[r²SCAN] Ta₃AlC₂ in R3m, No. 160: atomic volume = 13.2 Å³ per atom [lab value: Ta3AlC2 (P63/mmc): volume 13.32 Å³/atom (293 K, diffraction)]
[HSE06+D3] Ga₂As₂H₂ICl in R3m, No. 160: total magnetic moment per atom = 0.00 Bohr magnetons per atom